[DFT-PBE] HfNbGe4 [F222]: volume = 17.2 Å³/atom
[GFN1-xTB (tight binding)] GeSi3 [P2/m]: volume = 22.6 Å³/atom
[PBE+D3(BJ)] ordered In0.5Ga0.5Se [P3m1]: volume = 26.7 Å³/atom
[PET-OMAD-S+D3(BJ) (machine-learned potential)] ordered ZnTe0.5Se0.5 [P-4m2]: volume = 24.3 Å³/atom
[MACE-MPA-0 (machine-learned potential)] CdZrCSe [P3m1]: volume = 23.2 Å³/atom
[DFT-PBE] monoclinic lanthanum borate: volume = 13.1 Å³/atom; vs experiment: volume 12.86 Å³/atom (diffraction)
[rev-vdW-DF2] Ga2TeSe [R3m]: volume = 27.8 Å³/atom
[DFT-PBEsol] MgSnSi2O6 [C2/c]: volume = 11.7 Å³/atom
[DFT (r2SCAN)] Al2AsSb [P3m1]: volume = 26.1 Å³/atom
[SevenNet-0 (machine-learned potential)] CoNiSi4 [C2/m]: volume = 13.1 Å³/atom
[SevenNet-0 (machine-learned potential)] Sc2Sb2Se3Te3 [Pm]: volume = 32.3 Å³/atom
[DFT-PBEsol] Zr4CN3 [Pm-3m]: volume = 12.0 Å³/atom
[MACE-MPA-0 (machine-learned potential)] TaNbO5 [Pmn2_1]: volume = 14.4 Å³/atom
[SevenNet-l3i5 (machine-learned potential)] NaBiZr2O6 [C2/m]: volume = 17.1 Å³/atom
[PET-MAD-S 1.6 (machine-learned potential)] TaN [P-62m]: volume = 11.5 Å³/atom; vs experiment: volume 11.34 Å³/atom (diffraction)
[PBE+D3(BJ)] CuSnO2 [P4mm]: volume = 15.3 Å³/atom
[DFT (r2SCAN)] ScCu2GaO4 [P-3m1]: volume = 11.8 Å³/atom
[DFT-PBEsol] TiVO4 [P-421m]: volume = 10.0 Å³/atom
[DFT (LDA)] CuAu-ordered Al0.5In0.5As [P-4m2]: volume = 24.7 Å³/atom
[DFT (LDA)] ordered PtCoGa1.5Al1.5 [Pm]: volume = 14.2 Å³/atom
[PBE+D4] Se2S [C2]: volume = 23.5 Å³/atom
[DFT (LDA)] NiClBr [R3m]: volume = 19.9 Å³/atom
[PET-MAD-S 1.6+D3(BJ) (machine-learned potential)] Ba3SrH6N2Se12 [P-6]: volume = 23.1 Å³/atom
[rigid-ion Morse (force field)] ZrSi2GeO8 [P2/m]: volume = 9.7 Å³/atom